Calculated properties

formula  space group  case  method  volume per atom [Å3/atom]  measured
ordered In0.5Al0.5P0.5As0.5  R3m, rhombohedral  -  DFT-PBEsol  24.1  -
SrMgAgSn2  I-4m2, tetragonal  uniaxial [001] strain of +3%  DFT-HSE06  27.1  -
WOCl4  I4  -0.5% biaxial strain in the (001) plane  DFT (LDA)  20.4  unstrained WOCl4 (I4): volume = 23.94 Å³/atom (diffraction)
TiCuAl4  Cmmm, orthorhombic  -  DFT-PBEsol  17.8  -
In3GaSe4  R3m  -1.5% biaxial strain in the (0001) plane  r2SCAN+D3(BJ)-ATM  27.9  -
ZrHgSe2  R-3m, rhombohedral  -  PET-OMAD-S (machine-learned potential)  25.5  -
Cd5ZnSe2S2Te2  Cm, monoclinic  -  CAM-B3LYP  28.8  -
BaAu2ZnIn  F222  -  HSE12s  25.2  -
AgAsSe  P-3m1, trigonal  -  r2SCAN+D3(BJ)  25.3  -
CaCo2O6  P-31m, trigonal  uniaxial [11-20] strain of +1.5%  DFT-PBEsol  11.1  -
ScAgCuIn  F-43m, cubic  (001) in-plane biaxial strain of -2%  HISS  17.7  -
Ti2CN  I41/amd, tetragonal  -  r2SCAN+SOC  9.8  -